Calculated properties

PET-OMAD-S (machine-learned potential) gives cubic ordered Ga0.5Al0.5P [F-43m, No. 216] a volume of 20 Å³/atom.

LAK predicts that cubic Li2O [Fm-3m, No. 225] (+2% biaxial strain in the (111) plane) has a volume of 8 Å³/atom. Experimentally, unstrained Li2O (Fm-3m) has a volume of 8.22 Å³/atom (diffraction).

PBE+D3(BJ) predicts that monoclinic NbBiTe4 [P21/m, No. 11] (at 2 GPa) has a volume of 27 Å³/atom.

LDA gives VN [P63/mmc] (-1% biaxial strain in the (0001) plane) a volume of 8 Å³/atom. When unstrained VN (Fm-3m) is measured, the volume is 8.82 Å³/atom (293 K, diffraction).

PET-OMAD-S (machine-learned potential) gives cubic perovskite AlLaO3 (-2% biaxial strain in the (111) plane) a volume of 11 Å³/atom. Measurements on unstrained AlLaO3 (Pm-3m) find a volume of 11.08 Å³/atom (diffraction).

PBE+D4 predicts that tetragonal In2GaNAs2 [I-4m2, No. 119] has a volume of 22 Å³/atom.

PBE+D3(BJ) gives MgSn5O6 [Cm] (at 10 GPa) a volume of 15 Å³/atom.

LDA predicts that trigonal Co2PdSi6 [P-3m1, No. 164] (-1.5% biaxial strain in the (10-10) plane) has a volume of 13 Å³/atom.

PBE+D3 gives rhombohedral CuCNTe [R3m, No. 160] a volume of 24 Å³/atom.

PBEsol gives rhombohedral Zn3Be2S3Se2 [R3m, No. 160] (-0.75% biaxial strain in the (0001) plane) a volume of 18 Å³/atom.

WC gives C [Fd-3m] (at 9 GPa) a volume of 6 Å³/atom. In experiments on C (Fd-3m) at ambient pressure, the volume is 5.67 Å³/atom (293 K, diffraction).

PBE gives orthorhombic TiWO4 [Cmmm, No. 65] (+3% uniaxial strain along [010]) a volume of 11 Å³/atom.

PBEsol gives rhombohedral BaTiO3 [R3m] a volume of 13 Å³/atom. Experimentally, it has a volume of 12.84 Å³/atom (diffraction).

PBEsol gives monoclinic TiHfY2O7 [Cm, No. 8] (+0.5% biaxial strain in the (100) plane) a volume of 15 Å³/atom.

PBE gives hexagonal Sn2CuCo [P-6m2, No. 187] a volume of 18 Å³/atom.

PBEsol gives orthorhombic CoRu7 [Amm2, No. 38] (-1% uniaxial strain along [001]) a volume of 13 Å³/atom.

Stillinger-Weber (force field) gives Cd3HgZnSe5 [P1] (Cm order with 33% unlike pairs) a volume of 27 Å³/atom.

rev-vdW-DF2 gives tetragonal Sn3CuO4 [P4mm, No. 99] (+3% biaxial strain in the (001) plane) a volume of 17 Å³/atom.

PET-OMat-S (machine-learned potential) predicts that FeB-type TiSi [Pnma] (+2.4% biaxial strain in the (001) plane) has a volume of 15 Å³/atom.

PBEsol gives orthorhombic ZrNbO4 [Pmn21, No. 31] a volume of 12 Å³/atom.

r²SCAN predicts that L12 ZrIr3 [Pm-3m] has a volume of 16 Å³/atom. Experiment gives it a volume of 15.33 Å³/atom (diffraction).

SevenNet-l3i5 (machine-learned potential) predicts that orthorhombic Fe7Mn [Cmmm, No. 65] (+1% biaxial strain in the (010) plane) has a volume of 11 Å³/atom.

PBE predicts that orthorhombic ordered Ge0.5Si0.5O2 [C2221, No. 20] (+2% uniaxial strain along [001]) has a volume of 16 Å³/atom.

PBEsol predicts that monoclinic Cu4Ag [C2/m, No. 12] (+1% biaxial strain in the (100) plane) has a volume of 13 Å³/atom.